Computed values

Calculations on antimony trioxide (space group Pccn) with DFT (r2SCAN) yield a mean atomic volume of 17.1 Å³/atom. Experimentally, Sb2O3 (Pccn) has a volume of 16.56 Å³/atom (diffraction).
Calculations on LaAgP4O12 (space group P2_1/c) with DFT (r2SCAN) yield a mean atomic volume of 13.6 Å³/atom. In experiments on it, the volume is 13.50 Å³/atom (diffraction).
With DFT (r2SCAN), we obtain for Ba3YRhO6 (space group R-3c) a mean atomic volume of 16.1 Å³/atom.
Calculations on MnCr2O4 (space group Fd-3m) with r2SCAN+U yield a mean atomic volume of 10.8 Å³/atom. In experiments on it, the volume is 10.72 Å³/atom (diffraction).